Computed values

Task: estimate the SevenNet-l3i5 (machine-learned potential) result for W2Ti2Ge3Si5 (P4mm).
Answer: arithmetic mean of the Voigt and Reuss shear moduli 65.33 GPa, Young's modulus (Voigt–Reuss–Hill average) 174.2 GPa, elastic constant C11 306.9 GPa, elastic constant C12 120.5 GPa, elastic constant C13 86.96 GPa and elastic constant C33 362.6 GPa

Task: estimate the GGA-PBEsol result for half-Heusler VCoSn (F-43m).
Answer: arithmetic mean of the Voigt and Reuss shear moduli 60.52 GPa, Young's modulus (Voigt–Reuss–Hill average) 161.8 GPa, elastic constant C11 283.6 GPa, elastic constant C12 106.7 GPa and elastic constant C44 46.74 GPa

Task: estimate the MACE-MPA-0 (machine-learned potential) result for Ga2AlP2Bi (Imm2).
Answer: arithmetic mean of the Voigt and Reuss shear moduli 28.18 GPa, Young's modulus (Voigt–Reuss–Hill average) 73.69 GPa, νH 0.307, polycrystalline longitudinal sound velocity 4.514 km/s, polycrystalline shear wave velocity 2.380 km/s and ΘD (elastic) 273.4 K

Q: What does GGA-PBEsol give for Au2GeO3 (Cc)?
A: The arithmetic mean of the Voigt and Reuss shear moduli is 16.18 GPa, the Young's modulus (Voigt–Reuss–Hill average) is 45.50 GPa, the νH is 0.406, the polycrystalline longitudinal sound velocity is 3.286 km/s and the polycrystalline shear wave velocity is 1.307 km/s.

Task: estimate the SevenNet-0 (machine-learned potential) result for Bi2TaNbO8 (C2).
Answer: arithmetic mean of the Voigt and Reuss shear moduli 39.73 GPa, Young's modulus (Voigt–Reuss–Hill average) 107.5 GPa, highest Γ-point phonon frequency of the simulation cell 730.8 cm-1, alloy formation enthalpy from the C2/c parent compounds BiNbO4 and BiTaO4 1.559 meV atom⁻¹, νH 0.353 and polycrystalline longitudinal sound velocity 4.582 km/s

Q: What does PET-OMat-S (machine-learned potential) give for HfTa2CN2 (Immm)?
A: The arithmetic mean of the Voigt and Reuss shear moduli is 132.5 GPa, the Young's modulus (Voigt–Reuss–Hill average) is 343.9 GPa, the νH is 0.297, the polycrystalline longitudinal sound velocity is 5.686 km/s, the polycrystalline shear wave velocity is 3.053 km/s and the ΘD (elastic) is 452.3 K.

Task: estimate the PET-OMat-S+D3(BJ) (machine-learned potential) result for MgThN2 (Pmmn).
Answer: arithmetic mean of the Voigt and Reuss shear moduli 51.25 GPa, Young's modulus (Voigt–Reuss–Hill average) 130.7 GPa, νH 0.276, polycrystalline longitudinal sound velocity 4.646 km/s, polycrystalline shear wave velocity 2.587 km/s and ΘD (elastic) 344.6 K

Task: estimate the PET-OMat-S (machine-learned potential) result for BaPdO3 (R-3).
Answer: arithmetic mean of the Voigt and Reuss shear moduli 23.76 GPa, Young's modulus (Voigt–Reuss–Hill average) 65.44 GPa, elastic constant C11 138.7 GPa, elastic constant C12 104.7 GPa, elastic constant C13 58.96 GPa and elastic constant C33 104.1 GPa

Task: estimate the GGA-PBEsol result for ZnAgVO4 (I-4).
Answer: arithmetic mean of the Voigt and Reuss shear moduli 14.98 GPa, Young's modulus (Voigt–Reuss–Hill average) 40.93 GPa, elastic constant C11 79.14 GPa, elastic constant C12 56.10 GPa and elastic constant C13 38.58 GPa

Task: estimate the SevenNet-l3i5 (machine-learned potential) result for chalcopyrite zinc silicon nitride.
Answer: arithmetic mean of the Voigt and Reuss shear moduli 107.9 GPa, Young's modulus (Voigt–Reuss–Hill average) 276.5 GPa, elastic constant C11 309.1 GPa, elastic constant C12 155.6 GPa, elastic constant C13 171.3 GPa and elastic constant C33 278.9 GPa

Task: estimate the PET-MAD-S 1.6 (machine-learned potential) result for ScInTeS5 (P1).
Answer: arithmetic mean of the Voigt and Reuss shear moduli 9.81 GPa, Young's modulus (Voigt–Reuss–Hill average) 24.94 GPa, νH 0.271, polycrystalline longitudinal sound velocity 3.079 km/s, polycrystalline shear wave velocity 1.727 km/s and ΘD (elastic) 187.9 K

Q: What does MACE-MPA-0 (machine-learned potential) give for NbInO2 (R-3m)?
A: The arithmetic mean of the Voigt and Reuss shear moduli is 42.31 GPa, the Young's modulus (Voigt–Reuss–Hill average) is 113.1 GPa, the elastic constant C11 is 176.0 GPa, the elastic constant C12 is 91.55 GPa, the elastic constant C13 is 57.20 GPa and the elastic constant C33 is 285.5 GPa.

Q: What does PET-MAD-S 1.6 (machine-learned potential) give for RbKTl2Au4Te4 (C2/m)?
A: The arithmetic mean of the Voigt and Reuss shear moduli is 15.29 GPa, the Young's modulus (Voigt–Reuss–Hill average) is 39.66 GPa, the highest Γ-point phonon frequency of the simulation cell is 152.3 cm-1, the alloy formation enthalpy from the P-3m1 parent compounds KTlAu2Te2 and RbTlAu2Te2 is 1.353 meV atom⁻¹, the νH is 0.297 and the polycrystalline longitudinal sound velocity is 2.563 km/s.

Task: estimate the SevenNet-l3i5 (machine-learned potential) result for AgCu2SbS4 (I-42m).
Answer: arithmetic mean of the Voigt and Reuss shear moduli 14.97 GPa, Young's modulus (Voigt–Reuss–Hill average) 41.64 GPa, elastic constant C11 76.29 GPa, elastic constant C12 59.67 GPa, elastic constant C13 56.78 GPa and elastic constant C33 74.37 GPa

Q: What does PET-MAD-S 1.6 (machine-learned potential) give for Au6CdAg (Cmmm)?
A: The arithmetic mean of the Voigt and Reuss shear moduli is 22.48 GPa, the Young's modulus (Voigt–Reuss–Hill average) is 63.03 GPa, the νH is 0.402, the polycrystalline longitudinal sound velocity is 2.912 km/s, the polycrystalline shear wave velocity is 1.180 km/s and the ΘD (elastic) is 151.7 K.

Task: estimate the PET-OMAD-S (machine-learned potential) result for HfIrCuIn (F-43m).
Answer: arithmetic mean of the Voigt and Reuss shear moduli 37.16 GPa, Young's modulus (Voigt–Reuss–Hill average) 103.8 GPa, elastic constant C11 183.5 GPa, elastic constant C12 158.8 GPa, elastic constant C44 74.38 GPa and νH 0.396

Task: estimate the PET-OMAD-S+D3(BJ) (machine-learned potential) result for BeCd2HgSe4 (Pmm2).
Answer: arithmetic mean of the Voigt and Reuss shear moduli 18.02 GPa, Young's modulus (Voigt–Reuss–Hill average) 49.05 GPa, νH 0.361, polycrystalline longitudinal sound velocity 3.581 km/s, polycrystalline shear wave velocity 1.670 km/s and ΘD (elastic) 193.8 K

Task: estimate the MACE-MPA-0 (machine-learned potential) result for ZnLaPt (P4/nmm).
Answer: arithmetic mean of the Voigt and Reuss shear moduli 18.41 GPa, Young's modulus (Voigt–Reuss–Hill average) 51.04 GPa, elastic constant C11 96.70 GPa, elastic constant C12 61.38 GPa, elastic constant C13 66.67 GPa and elastic constant C33 91.20 GPa

Q: What does MACE-MPA-0 (machine-learned potential) give for Zr8As3P (I4mm)?
A: The arithmetic mean of the Voigt and Reuss shear moduli is 63.87 GPa, the Young's modulus (Voigt–Reuss–Hill average) is 167.4 GPa, the highest Γ-point phonon frequency of the simulation cell is 302.7 cm-1, the alloy formation enthalpy from the P4/nmm parent compounds Zr2As and Zr2P is 8.745 meV atom⁻¹, the νH is 0.311 and the polycrystalline longitudinal sound velocity is 5.680 km/s.

Task: estimate the PET-OMAD-S (machine-learned potential) result for La2Pd2Si (Immm).
Answer: arithmetic mean of the Voigt and Reuss shear moduli 21.34 GPa, Young's modulus (Voigt–Reuss–Hill average) 59.49 GPa, νH 0.394, polycrystalline longitudinal sound velocity 3.903 km/s, polycrystalline shear wave velocity 1.634 km/s and ΘD (elastic) 197.7 K

Task: estimate the DFT-LDA result for zinc-blende magnesium selenide.
Answer: arithmetic mean of the Voigt and Reuss shear moduli 15.57 GPa, Young's modulus (Voigt–Reuss–Hill average) 42.41 GPa, elastic constant C11 62.51 GPa, elastic constant C12 45.38 GPa and elastic constant C44 23.23 GPa

Task: estimate the PET-MAD-S 1.6 (machine-learned potential) result for CdZn4S4Te (R3m).
Answer: arithmetic mean of the Voigt and Reuss shear moduli 26.86 GPa, Young's modulus (Voigt–Reuss–Hill average) 70.67 GPa, elastic constant C11 99.83 GPa, elastic constant C12 47.08 GPa, elastic constant C13 39.63 GPa and elastic constant C33 122.8 GPa

Task: estimate the PET-OMAD-S (machine-learned potential) result for AlN (F-43m).
Answer: arithmetic mean of the Voigt and Reuss shear moduli 114.3 GPa, Young's modulus (Voigt–Reuss–Hill average) 286.6 GPa, elastic constant C11 282.2 GPa, elastic constant C12 149.8 GPa, elastic constant C44 164.8 GPa and νH 0.254
When AlN (P63mc) is measured, the shear modulus is 130 GPa (polycrystal, ultrasonic). When AlN (phase not stated) is measured, the Young's modulus is 300 GPa (ceramic, solid-phase sintered). When AlN (wurtzite, P63mc) is measured, the Poisson's ratio is 0.23 (ceramic).

Task: estimate the PET-OMat-S (machine-learned potential) result for CoNi5 (Cmmm).
Answer: arithmetic mean of the Voigt and Reuss shear moduli 97.12 GPa, Young's modulus (Voigt–Reuss–Hill average) 250.2 GPa, νH 0.288, polycrystalline longitudinal sound velocity 6.004 km/s, polycrystalline shear wave velocity 3.276 km/s and ΘD (elastic) 492.5 K